Calculated properties

Na₂VS₂O₉ (Cc, monoclinic) by a learned potential, on a structure that the potential relaxed and DFT didn't => MLIP-relaxed volume (no DFT relaxation) 13.71 Å3/atom, MLFF formation energy E_form of the MLFF-optimised structure without DFT re-optimisation -2.003 eV per atom, machine-learned force field energy above the hull of competing phases (MLFF-optimised geometry, not optimised by DFT) 30 meV atom⁻¹
Sc₂Te₃ (scandium sesquitelluride) (P3₁12, trigonal) by a learned potential, on a structure that the potential relaxed and DFT didn't => MLIP-relaxed volume (no DFT relaxation) 29.00 Å3/atom, MLFF formation energy E_form of the MLFF-optimised structure without DFT re-optimisation -1.368 eV per atom, machine-learned force field energy above the hull of competing phases (MLFF-optimised geometry, not optimised by DFT) 46 meV atom⁻¹ [lab value: Sc2Te3 (Fddd): volume 29.41 Å³/atom (298 K, diffraction)]
Ca2BO3F (Pnma) by a learned potential, on a structure that the potential relaxed and DFT didn't => MLIP-relaxed volume (no DFT relaxation) 12.75 Å3/atom, MLFF formation energy E_form of the MLFF-optimised structure without DFT re-optimisation -3.473 eV per atom, machine-learned force field energy above the hull of competing phases (MLFF-optimised geometry, not optimised by DFT) -2 meV atom⁻¹
Cu₃Mn₂AsO₆ (C2/m, monoclinic) by a learned potential, on a structure that the potential relaxed and DFT didn't => MLIP-relaxed volume (no DFT relaxation) 11.80 Å3/atom, MLFF formation energy E_form of the MLFF-optimised structure without DFT re-optimisation -1.394 eV per atom, machine-learned force field energy above the hull of competing phases (MLFF-optimised geometry, not optimised by DFT) 13 meV atom⁻¹